First-principles data

Formula & Space group & Case & observed & Functional & Remark & Result \\
\hline
trigonal Fe-Co-Ni compound FeCo$_2$Ni & No. 156 & zinc-for-cobalt substitution (site 2 of 6), 16.7% Zn & - & HSE12 & - & near-Fermi-level density of states (DOS, window half-width ≈ 0.4 eV) 0.287 states/eV per atom; spin polarization around the Fermi energy -29.40 %; total magnetization of the cell 23.21 Bohr magnetons; largest local spin magnetic moment μ$_{spin}$ 3.406 Bohr magnetons \\
monoclinic La-Pt-Zn compound La$_2$Pt$_3$Zn$_2$ & No. 11 & lithium-for-zinc substitution, 1 in 8 & - & PET-OMAD-S (machine-learned potential) & - & substitutional energy 0.1 eV \\
monoclinic Zr$_8$N$_2$O(010) surface & No. 12 & 11.5 Å film & - & r²SCAN & - & WF 3.0 eV \\
monoclinic titanium niobium telluride (Ti$_2$NbTe$_6$) & No. 12 & - & - & optB88-vdW & - & E$_{form}$ -0.7 eV per atom \\
Y2PdGa & P21/m & neutral Y vacancy (next to 4 Ga and 3 Pd), 32-atom cell & - & r²SCAN & - & near-Fermi-level density of states (DOS, window half-width ≈ 0.4 eV) 0.663 states/eV per atom \\
orthorhombic palladium platinum germanide (Pd$_2$PtGe$_2$) & No. 36 & (010)-oriented surface, 6.8 Å film & - & vdW-DF-cx & - & near-Fermi-level density of states (DOS, window half-width ≈ 0.2 eV) 0.366 states/eV per atom \\
trigonal Zr-Cu-Al compound ZrCuAl & No. 157 & neutral antisite copper on the aluminum sublattice, 27-atom cell & - & HSE03+SOC & - & near-Fermi-level density of states (DOS, window half-width ≈ 0.4 eV) 0.445 states/eV per atom \\
monoclinic Ag-Cu-In compound Ag$_2$CuIn & No. 12 & - & - & GGA-PBEsol & - & near-Fermi-level density of states (DOS, window half-width ≈ 0.4 eV) 0.303 states/eV per atom \\
monoclinic calcium silver gallium nitride (Ca$_2$AgGaN) & No. 11 & (001)-oriented surface, 14.7 Å film & - & HSE & doubtful: it includes the strain energy of another functional's geometry & surface energy σ 0.5 J/m^2 \\
trigonal Ta-Nb-Fe-Ga compound Ta$_2$NbFe$_8$Ga & No. 156 & neutral iron vacancy (site 4 of 4), 36-atom cell, from the pure elements & - & PET-OMat-S (machine-learned potential) & - & formation energy E$_f$ 1.7 eV \\
tetragonal indium gallium arsenide (In$_4$GaAs$_5$) & No. 82 & (100)-oriented surface, 9.5 Å film & - & GGA-PBEsol & - & surface energy σ 0.8 J/m^2 \\
Ca-Ni-In compound Ca$_3$Ni$_4$In$_4$ & - & thin (001)-oriented layer, about 8 Å thick (on the ordered crystal's own axes) & - & SG4 & - & near-Fermi-level density of states (DOS, window half-width ≈ 0.2 eV) 0.759 states/eV per atom \\
NiGe4 & P4/nbm & (101) surface, 7.6 Å film & - & DFT-LDA & - & WF 4.6 eV \\
tetragonal yttrium ruthenium germanide (YRu$_2$Ge$_2$) & No. 139 & (100)-oriented surface, 4.2 Å film & - & GGA-PBEsol & - & WF 4.5 eV \\
tetragonal Ti-Pt-Al compound TiPt$_2$Al & No. 123 & neutral aluminum vacancy, 32-atom cell, from the pure elements & - & r²SCAN & - & formation energy E$_f$ 1.1 eV \\
hexagonal Zr-Ru-Al compound ZrRuAl & No. 189 & - & - & HSE & - & near-Fermi-level density of states (DOS, window half-width ≈ 0.2 eV) 0.582 states/eV per atom \\
trigonal Pd-Ga-Al compound Pd$_2$Ga$_2$Al & No. 164 & - & - & GGA-PBEsol & - & volume 16 Å^3/atom \\
orthorhombic Mo-Pt-Ni compound MoPt$_6$Ni$_5$ & No. 65 & - & - & GGA-PBEsol & - & near-Fermi-level density of states (DOS, window half-width ≈ 0.4 eV) 1.233 states/eV per atom; spin polarization around the Fermi energy -21.55 %; largest local spin magnetic moment μ$_{spin}$ 0.508 Bohr magnetons \\
r-TiAl$_2$ & - & tungsten-for-aluminum substitution (next to 8 Al and 4 Ti), 1 in 16 & - & r²SCAN & - & lattice parameter a 3.962 Å; lattice constant c 24.05 Å; avg. dopant–NN distance (12 neighbors) 2.779 Å; relative change in volume per atom 0.165 % \\
monoclinic GeSi$_5$(010) surface & No. 13 & 10.9 Å film, hydrogen-capped & - & HSE & - & z$_{max}$ − z$_{min}$ of the non-H nuclei in the slab 9.606 Å; shortest distance between non-H atoms 2.342 Å \\
TiGa2 & I41/amd & (001) surface, 12.1 Å film & - & vdW-DF-cx & doubtful: it includes the strain energy of another functional's geometry & surface energy σ 1.6 J/m^2 \\
MoO3-II & P21/m & Zn substituting for Mo, 25% Zn & undoped MoO3 (orthorhombic alpha-MoO3, Pnma): band gap = 3.2 eV & evGW@r2SCAN & doubtful & calculated maximum gap around the Fermi energy 1.566 eV \\
chalcopyrite copper indium sulfide & No. 122 & lutetium-for-indium substitution, 1 in 8 & - & HSE & doubtful: it includes the strain energy of another functional's geometry & substitutional energy -2.9 eV \\
Au2Ga2Sb & P63/mmc & (0001) surface, 19.2 Å film & - & HISS+SOC & doubtful: it includes the strain energy of another functional's geometry & surface energy σ 0.7 J/m^2 \\
tetragonal W-Rh compound WRh$_2$(101) surface & No. 141 & 7.6 Å film & - & rev-vdW-DF2 & - & WF 4.7 eV \\
Ag-Al compound Ag$_5$Al & - & thin (10-10)-oriented layer, about 9 Å thick ({11-20} on the underlying hexagonal axes) & - & vdW-DF-C09 & - & WF 4.3 eV \\
orthorhombic Li$_2$SrAsH(100) surface & No. 63 & 4.2 Å film & - & HISS & - & ionization energy 4.0 eV \\
orthorhombic cobalt sulfarsenide (CoAsS) & No. 31 & selenium-for-sulfur substitution, 1 in 8 & - & r2SCAN+rVV10 & doubtful: it includes the strain energy of another functional's geometry & substitutional energy 0.6 eV \\
tetragonal titanium tantalum niobium carbide (TiTa$_2$NbC$_4$) & No. 99 & (110)-oriented surface, 4.4 Å film & - & HSEsol & doubtful: it includes the strain energy of another functional's geometry & surface energy σ 2.1 J/m^2 \\
MoIr3 & P63/mmc & (10-10) surface, 9.5 Å film & - & GGA-PBEsol & - & surface energy σ 3.2 J/m^2 \\
tetragonal Ag-Sn compound Ag$_8$Sn(001) surface & No. 139 & 6.1 Å film & - & HISS & - & calculated bandgap energy 0.0 eV \\
monoclinic titanium niobium sulfide (TiNbS$_4$) & No. 10 & - & - & optPBE-vdW & - & calculated bandgap energy 0.0 eV \\